Calculated properties

When AlIn2GaO6 (R3) (-1.5% biaxial strain in the (0001) plane) is calculated with GGA-PBE, the unit cell dimension a is 5.208 angstrom, the c lattice constant is 14.10 angstrom, the volumetric mass density is 6.351 g/cm³, the mean nearest-neighbor separation is 1.981 angstrom, the smallest first-neighbour distance of indium is 2.086 angstrom and the longest In–X distance (X = first-shell neighbor) is 2.293 angstrom.

We ran PBE+U on SbCo₂GaO₆ (R3, No. 146) and found that its unit cell dimension a is 5.220 angstrom and its c lattice constant is 13.80 angstrom.

We ran GGA-PBE on TaMoPt4Si6 (Pm) (+0.8% uniaxial strain along [001]) and found that its unit cell dimension a is 5.527 angstrom, its lattice constant b is 3.542 angstrom, its c lattice constant is 9.366 angstrom, its volumetric mass density is 11.10 g/cm³, its mean nearest-neighbor separation is 2.464 angstrom and its smallest first-neighbour distance of tantalum is 2.585 angstrom.

We ran GGA-PBEsol on Al4TeSeP2 (Fmm2) and found that its unit cell dimension a is 6.232 angstrom, its lattice constant b is 9.514 angstrom, its c lattice constant is 11.21 angstrom, its volumetric mass density is 3.762 g/cm³, its mean nearest-neighbor separation is 2.467 angstrom and its smallest first-neighbour distance of aluminum is 2.369 angstrom.

When β′-AuZn (at 5 GPa) is calculated with GGA-PBEsol, the unit cell dimension a is 3.096 angstrom, the volumetric mass density is 14.68 g/cm³, the mean nearest-neighbor separation is 2.681 angstrom, the smallest first-neighbour distance of gold is 2.681 angstrom, the longest Au–X distance (X = first-shell neighbor) is 2.681 angstrom and the volumetric strain is -3.167 %. In experiments on AuZn (B2 (CsCl type), Pm-3m) at ambient pressure, a = 3.146 Å.

We ran rev-vdW-DF2 on CdSnO₂ (P4/nmm, No. 129) and found that its unit cell dimension a is 4.140 angstrom, its c lattice constant is 9.398 angstrom, its volumetric mass density is 5.424 g/cm³ and its mean nearest-neighbor separation is 2.255 angstrom.

When delta-MoN (P6₃mc, No. 186) (-1% biaxial strain in the (0001) plane) is calculated with GGA-PBE, the unit cell dimension a is 5.688 angstrom, the c lattice constant is 5.706 angstrom, the volumetric mass density is 9.138 g/cm³, the mean nearest-neighbor separation is 2.146 angstrom, the smallest first-neighbour distance of molybdenum is 2.130 angstrom and the longest Mo–X distance (X = first-shell neighbor) is 2.221 angstrom. As measured, unstrained MoN (hexagonal delta, P63mc) has a = 5.742, c = 5.619 Å (powder XRD). As measured, unstrained MoN (hexagonal) has a density of 9.18 g/cm³ (theoretical density).

When delafossite PdCoO₂ (-1.5% uniaxial strain along [11-20]) is calculated with GGA-PBEsol, the unit cell dimension a is 2.813 angstrom, the c lattice constant is 17.67 angstrom, the volumetric mass density is 8.201 g/cm³, the mean nearest-neighbor separation is 1.904 angstrom, the smallest first-neighbour distance of oxygen is 1.878 angstrom and the longest O–X distance (X = first-shell neighbor) is 1.982 angstrom. In the lab, unstrained PdCoO2 (delafossite, R-3m) shows a = 2.83, c = 17.743 Å.

We ran GGA-PBE on FeBi₂SnO₆ (Cm, No. 8) (remark: not the ground state) and found that its unit cell dimension a is 6.091 angstrom, its lattice constant b is 5.923 angstrom, its c lattice constant is 8.345 angstrom, its volumetric mass density is 7.598 g/cm³, its mean nearest-neighbor separation is 2.037 angstrom and its lattice parameter β (conventional cell) is 91.61 °.

When LiLaZn₄Ge₄ (P4mm, No. 99) (-1.5% uniaxial strain along [110]) is calculated with GGA-PBEsol, the unit cell dimension a is 4.216 angstrom, the c lattice constant is 10.53 angstrom, the volumetric mass density is 6.195 g/cm³, the mean nearest-neighbor separation is 2.594 angstrom, the smallest first-neighbour distance of germanium is 2.380 angstrom and the longest Ge–X distance (X = first-shell neighbor) is 2.598 angstrom.

When WMoC₂ (P6₃/mmc, No. 194) (-1.5% biaxial strain in the (0001) plane) is calculated with GGA-PBEsol, the unit cell dimension a is 2.853 angstrom, the c lattice constant is 11.42 angstrom, the volumetric mass density is 12.53 g/cm³, the mean nearest-neighbor separation is 2.172 angstrom, the smallest first-neighbour distance of tungsten is 2.194 angstrom and the longest W–X distance (X = first-shell neighbor) is 2.194 angstrom. When unstrained WMoC2 (hexagonal P6_3/mmc, P63/mmc) is measured, a = 2.907, c = 11.372 Å (ceramic, X-ray diffraction).

When Ge₇Si (Cmm2, No. 35) (+1% biaxial strain in the (001) plane) is calculated with r²SCAN, the unit cell dimension a is 8.022 angstrom, the lattice constant b is 13.26 angstrom, the c lattice constant is 6.851 angstrom, the volumetric mass density is 4.891 g/cm³, the mean nearest-neighbor separation is 2.429 angstrom and the smallest first-neighbour distance of germanium is 2.400 angstrom.

We ran r²SCAN on CoNiAl2 (P21) (-1% uniaxial strain along [100]) and found that its unit cell dimension a is 4.519 angstrom, its lattice constant b is 4.572 angstrom, its c lattice constant is 4.584 angstrom, its volumetric mass density is 6.017 g/cm³, its mean nearest-neighbor separation is 2.372 angstrom and its smallest first-neighbour distance of aluminum is 2.355 angstrom.

We ran PBE+D3(BJ) on InGaS2 (P-6m2) (+1% biaxial strain in the (0001) plane) and found that its unit cell dimension a is 3.770 angstrom, its c lattice constant is 15.73 angstrom, its volumetric mass density is 4.264 g/cm³, its mean nearest-neighbor separation is 2.454 angstrom, its smallest first-neighbour distance of indium is 2.507 angstrom and its longest In–X distance (X = first-shell neighbor) is 2.781 angstrom.

When PtNi₂Cu₄ (R3m, No. 160) is calculated with GGA-PBE, the unit cell dimension a is 2.615 angstrom, the c lattice constant is 43.86 angstrom, the volumetric mass density is 10.87 g/cm³, the mean nearest-neighbor separation is 2.533 angstrom, the smallest first-neighbour distance of copper is 2.509 angstrom and the longest Cu–X distance (X = first-shell neighbor) is 2.717 angstrom.

When Ti₂Nb₂CN₃ (Pmmm, No. 47) (+0.5% uniaxial strain along [010]) is calculated with GGA-PBEsol, the unit cell dimension a is 3.053 angstrom, the lattice constant b is 4.334 angstrom, the c lattice constant is 6.132 angstrom, the volumetric mass density is 6.867 g/cm³, the mean nearest-neighbor separation is 2.152 angstrom and the smallest first-neighbour distance of carbon is 2.134 angstrom.

When FeHfNb₂O₈ (P2, No. 3) is calculated with PBE+U, the unit cell dimension a is 4.855 angstrom, the lattice constant b is 5.809 angstrom, the c lattice constant is 5.171 angstrom and the lattice parameter β (conventional cell) is 90.60 °.

We ran GGA-PBEsol on CrWN2 (P-6m2) and found that its unit cell dimension a is 2.792 angstrom, its c lattice constant is 5.395 angstrom, its volumetric mass density is 12.03 g/cm³, its mean nearest-neighbor separation is 2.089 angstrom, its smallest first-neighbour distance of chromium is 2.076 angstrom and its longest Cr–X distance (X = first-shell neighbor) is 2.076 angstrom.

When CsLiH₄SO₅ (Cm, No. 8) (+1.5% biaxial strain in the (001) plane) is calculated with GGA-PBE, the unit cell dimension a is 12.32 angstrom, the lattice constant b is 5.835 angstrom, the c lattice constant is 4.749 angstrom, the volumetric mass density is 2.625 g/cm³, the mean nearest-neighbor separation is 1.443 angstrom and the smallest first-neighbour distance of lithium is 1.960 angstrom. Measurements on CsLiH4SO5 (Cm) find a = 11.927, b = 5.67, c = 4.828 Å (diffraction structure determination, on the paper's own axes).

When Nb₃Ru₆Co₂Ni (Pmm2, No. 25) is calculated with GGA-PBE, the unit cell dimension a is 3.825 angstrom, the lattice constant b is 3.845 angstrom, the c lattice constant is 11.34 angstrom, the volumetric mass density is 10.57 g/cm³, the mean nearest-neighbor separation is 2.667 angstrom and the smallest first-neighbour distance of ruthenium is 2.632 angstrom.

When TaNbCo₄ (P6̄m2, No. 187) (spins ferromagnetic) is calculated with GGA-PBEsol, the unit cell dimension a is 4.697 angstrom, the c lattice constant is 7.653 angstrom, the volumetric mass density is 11.57 g/cm³ and the mean nearest-neighbor separation is 2.471 angstrom.

We ran rVV10 on SnGe₄STe₄ (R3m, No. 160) and found that its unit cell dimension a is 4.249 angstrom, its c lattice constant is 55.17 angstrom, its volumetric mass density is 5.497 g/cm³ and its mean nearest-neighbor separation is 2.854 angstrom.

When YGa2 (P6/mmm) (-1.5% uniaxial strain along [0001]) is calculated with r²SCAN (remark: doubtful: two programs disagree under PBEsol), the unit cell dimension a is 4.179 angstrom, the smallest first-neighbour distance of gallium is 2.413 angstrom and the longest Ga–X distance (X = first-shell neighbor) is 2.413 angstrom. As measured, unstrained YGa2 (P6/mmm) has a = 4.2, c = 4.1 Å.

When TiVN₂ (Pmm2, No. 25) is calculated with r²SCAN, the unit cell dimension a is 2.663 angstrom, the lattice constant b is 2.817 angstrom, the c lattice constant is 4.877 angstrom, the volumetric mass density is 5.757 g/cm³, the mean nearest-neighbor separation is 2.082 angstrom and the smallest first-neighbour distance of vanadium is 2.061 angstrom.